## Heusler FeCo2Ge (Fm-3m, No. 225), As(Co) center, 1 in every 16 substituted
DFT-r2SCAN results
a-axis lattice constant: 5.759 Å
⟨d⟩ from the doped site to its 8 NNs: 2.586 Å
volumetric strain based on volume per atom: 2.915 %

## cristobalite-like GeSe2 (I-42d, No. 122), Zn(Ge) center, dopant: Zn, 6.25%
DFT-PBEsol results
a-axis lattice constant: 5.635 Å
c-axis length: 9.838 Å
⟨d⟩ from the doped site to its 4 NNs: 2.424 Å
volumetric strain based on volume per atom: -2.983 %

## ZrNbMn4 (P-3m1, No. 164)
DFT-r2SCAN results
remark: doubtful: the cells may be in different spin or electronic states, so their differences needn't come from the stated change
a-axis lattice constant: 5.182 Å
c-axis length: 8.065 Å
volumetric mass density: 7.151 g cm⁻³
average distance from each atom to its closest neighbor: 2.630 Å
mean bond length at the Zr site for 16-fold coordination: 3.044 Å

## ZnAs2 (P43212, No. 96)
DFT-r2SCAN results
a-axis lattice constant: 5.379 Å
c-axis length: 19.34 Å

## KSrBrI2 (Cmcm), S substituting for Br, 25% S
DFT-HSE06 results
a-axis lattice constant: 4.765 Å
cell length b: 15.64 Å
c-axis length: 11.21 Å
⟨d⟩ from the doped site to its 4 NNs: 3.203 Å
volumetric strain based on volume per atom: -0.199 %

## HgZnSSe (P2221, No. 17), Te(Se) center, dopant: Te, 12.5%
DFT-HSE06 results
a-axis lattice constant: 5.802 Å
cell length b: 5.880 Å
c-axis length: 5.804 Å
⟨d⟩ from the doped site to its 4 NNs: 2.688 Å
volumetric strain based on volume per atom: 1.370 %

## ZrTa2N (P4/nmm, No. 129)
DFT-r2SCAN results
a-axis lattice constant: 3.321 Å
c-axis length: 11.17 Å
volumetric mass density: 12.60 g cm⁻³
average distance from each atom to its closest neighbor: 2.306 Å
nearest-neighbor distance averaged over Ta atoms: 2.453 Å

## Mg2SiO4 (Fddd, No. 70), Ga(Si) center, 1 in every 4 substituted
DFT-r2SCAN results
a-axis lattice constant: 5.859 Å
cell length b: 9.444 Å
c-axis length: 10.78 Å
⟨d⟩ from the doped site to its 4 NNs: 1.824 Å
volumetric strain based on volume per atom: 2.315 %

## Mg6GaSn (P4/mmm, No. 123)
DFT-r2SCAN results
a-axis lattice constant: 4.385 Å
c-axis length: 8.788 Å

## CoPt4 (C2/m, No. 12), Al(Pt) center, 1 in every 24 substituted
DFT-r2SCAN results
a-axis lattice constant: 8.662 Å
cell length b: 3.882 Å
c-axis length: 6.149 Å
⟨d⟩ from the doped site to its 12 NNs: 2.718 Å
volumetric strain based on volume per atom: -0.595 %

## BaCaFeN2 (C2/m)
DFT-r2SCAN results
remark: not the ground state
a-axis lattice constant: 12.57 Å
cell length b: 4.976 Å
c-axis length: 8.325 Å
volumetric mass density: 4.405 g cm⁻³
average distance from each atom to its closest neighbor: 2.129 Å
conventional unit-cell parameter β: 130.8 deg

## VCrIrSi (F-43m)
DFT-r2SCAN results
a-axis lattice constant: 5.846 Å

## hexagonal LaBr3
DFT-HSE06 results
a-axis lattice constant: 8.078 Å
c-axis length: 4.502 Å
volumetric mass density: 4.943 g cm⁻³
average distance from each atom to its closest neighbor: 3.094 Å
minimum nearest-neighbour distance: 3.094 Å
measured: a = 7.97, c = 4.51 Å (Y(OH)3 type), density = 5.07 g/cm³ (given as specific gravity)

## MgZn2O3 (Amm2)
r2SCAN+rVV10 results
a-axis lattice constant: 4.315 Å
cell length b: 3.451 Å
c-axis length: 17.89 Å

## Ba2VS4 (I4/mmm, No. 139), Nb(V) center, 1 in every 5 substituted
DFT-r2SCAN results
a-axis lattice constant: 4.705 Å
c-axis length: 15.87 Å
⟨d⟩ from the doped site to its 6 NNs: 2.446 Å
volumetric strain based on volume per atom: 1.792 %

## Be2Hf (P6/mmm)
DFT-r2SCAN results
a-axis lattice constant: 3.780 Å
c-axis length: 3.167 Å
measured: a = 3.783, c = 3.163 Å (AlB2 type, X-ray diffraction)

## YGa2Sb (P4/mmm), Bi substituting for Sb, 1 in 8
DFT-r2SCAN results
a-axis lattice constant: 4.521 Å
c-axis length: 4.323 Å
⟨d⟩ from the doped site to its 12 NNs: 3.188 Å
volumetric strain based on volume per atom: 0.623 %

## MgCu2SiSTe3 (Cm, No. 8)
DFT-r2SCAN results
a-axis lattice constant: 14.01 Å
cell length b: 16.85 Å
c-axis length: 8.412 Å

## monoclinic Nb6C5
DFT-r2SCAN results
a-axis lattice constant: 5.491 Å
cell length b: 9.490 Å
c-axis length: 5.479 Å
measured: a = 5.447, b = 9.435, c = 5.447 Å (diffraction, on the paper's own axes)

## In2GaAlAs4 (P3m1, No. 156), Cd(In) center (site 1 of 2), 1 in every 8 substituted
DFT-r2SCAN results
a-axis lattice constant: 4.132 Å
c-axis length: 13.79 Å
⟨d⟩ from the doped site to its 4 NNs: 2.600 Å
volumetric strain based on volume per atom: -0.408 %

## W2Ti3V3Si8 (Pmm2, No. 25), Mo(W) center (next to 6 Si, 2 Ti and 4 W), 1 in every 4 substituted
DFT-r2SCAN results
a-axis lattice constant: 2.982 Å
cell length b: 7.927 Å
c-axis length: 9.506 Å
⟨d⟩ from the doped site to its 12 NNs: 2.731 Å
volumetric strain based on volume per atom: -0.025 %

## Sc3ZnAl3Si2 (P-62m, No. 189)
DFT-r2SCAN results
a-axis lattice constant: 6.727 Å
c-axis length: 3.933 Å

## hexagonal MgB2, Bi(Mg) center, dopant: Bi, 6.25%
DFT-r2SCAN results
a-axis lattice constant: 3.087 Å
c-axis length: 3.558 Å
⟨d⟩ from the doped site to its 12 NNs: 2.607 Å
volumetric strain based on volume per atom: 2.473 %

## SrScSb (I4/mmm, No. 139), Zr(Sc) center, 1 in every 10 substituted
DFT-r2SCAN results
a-axis lattice constant: 4.642 Å
c-axis length: 16.87 Å
⟨d⟩ from the doped site to its 8 NNs: 3.130 Å
volumetric strain based on volume per atom: -0.191 %

## PtS (P42/m), Sn substituting for S, 1 in 16
DFT-HSE06 results
a-axis lattice constant: 6.461 Å
c-axis length: 6.691 Å
⟨d⟩ from the doped site to its 4 NNs: 2.580 Å
volumetric strain based on volume per atom: 2.316 %

## r-BN
r2SCAN+rVV10 results
a-axis lattice constant: 2.500 Å
c-axis length: 9.757 Å
measured: a = 2.504, c = 10 Å (r-BN, 298 K, X-ray structural analysis)

## CsHf2Br9 (P2/c, No. 13)
DFT-HSE06 results
a-axis lattice constant: 10.60 Å
cell length b: 7.286 Å
c-axis length: 13.53 Å
conventional unit-cell parameter β: 114.6 deg

## Pd7Au (Fm-3m, No. 225), Pt(Pd) center (next to 2 Au and 10 Pd), 1 in every 28 substituted
DFT-r2SCAN results
a-axis lattice constant: 7.875 Å
⟨d⟩ from the doped site to its 12 NNs: 2.782 Å
volumetric strain based on volume per atom: 0.038 %

## ZrCr6P4 (P-6m2, No. 187)
DFT-r2SCAN results
a-axis lattice constant: 7.024 Å
c-axis length: 3.182 Å

## YBiO2I2 (P4mm, No. 99)
HSE06+D3 results
a-axis lattice constant: 3.938 Å
c-axis length: 9.443 Å
volumetric mass density: 6.619 g cm⁻³
average distance from each atom to its closest neighbor: 2.628 Å
average interlayer distance d: 9.443 Å

## Ti3Si5C8 (Pm, No. 6)
DFT-r2SCAN results
a-axis lattice constant: 5.506 Å
cell length b: 3.164 Å
c-axis length: 10.43 Å

## Ti5Ge2Bi (Fmmm, No. 69), As(Ge) center, 1 in every 8 substituted
DFT-r2SCAN results
a-axis lattice constant: 9.557 Å
cell length b: 9.543 Å
c-axis length: 12.14 Å
⟨d⟩ from the doped site to its 9 NNs: 2.645 Å
volumetric strain based on volume per atom: -0.161 %